DFT results

CoAgCu2 (P2/m) by DFT-PBE => DOS within ~0.2 eV of EF 0.840 states/eV per atom, mean magnitude of the group velocity on the Fermi surface 2.965 10⁵ m/s, spin polarization ratio near the Fermi energy -63.17 %, largest on-site spin moment 1.559 μB
CuAl3 (No. 221) by PBE+D3(BJ) => volume 15 A^3/atom
AlGa3N2P2 (No. 156), under biaxial strain of +0.8% in the (0001) plane by DFT (LDA) => DOS(EF) 0.107 states/eV per atom
ordered Ta0.5Nb0.5N (No. 187) by DFT-PBE => density ρ 11.46 g/cc, mean nearest-neighbour (NN) spacing 2.235 Å
MgZnO2 (P3m1), -0.8% biaxial strain in the (0001) plane by PET-MAD-S 1.6 (machine-learned potential) => E_strained − E_unstrained 1.025 meV atom⁻¹, average in-plane normal stress (+ tensile, − compressive) -1.747 GPa
LaMn2Ge2 (I4/mmm), -3% biaxial strain in the (001) plane by DFT-PBE => volume 18 A^3/atom
Cs2CdPbI6 (No. 225) by MS2 => calculated bandgap 1.2 eV
sphalerite (ZnS) by DFT-PBEsol => ΔE relative to R3m -0.78 meV atom⁻¹
21R-SiC (No. 160), +1.5% axial strain in the [0001] direction by PET-OMat-S (machine-learned potential) => E_strained − E_unstrained 3.561 meV atom⁻¹, uniaxial normal stress (compression negative) 7.349 GPa
Si2GeN4 (P21/m) by PET-OMAD-S+D3(BJ) (machine-learned potential) => volume 11 A^3/atom
ZrSi5N8 (No. 6), constrained to the GeSi5N8 lattice by GFN1-xTB (tight binding) => calculated bandgap 1.6 eV
CaAgAs (No. 189), under biaxial strain of +1.6% in the (0001) plane by PET-MAD-S 1.6 (machine-learned potential) (remark: without LO-TO splitting) => highest Γ-point phonon frequency 230 cm-1
La2Mn3FeSi4 (No. 115) by DFT-PBE => largest on-site spin moment 2.290 μB
Hf2Ti3VN6 (No. 8) by PET-OMAD-S (machine-learned potential) (remark: without LO-TO splitting) => highest Γ-point phonon frequency 689 cm-1
cubic perovskite CsCdCl3, under biaxial strain of +2% in the (001) plane by DFT-PBEsol => volume 29 A^3/atom; vs measured: unstrained CsCdCl3 (Pm-3m): volume = 28.12 Å³/atom (diffraction)
CdCuO2 (No. 160) by DFT-PBE => net magnetization 0.1 μ_B/atom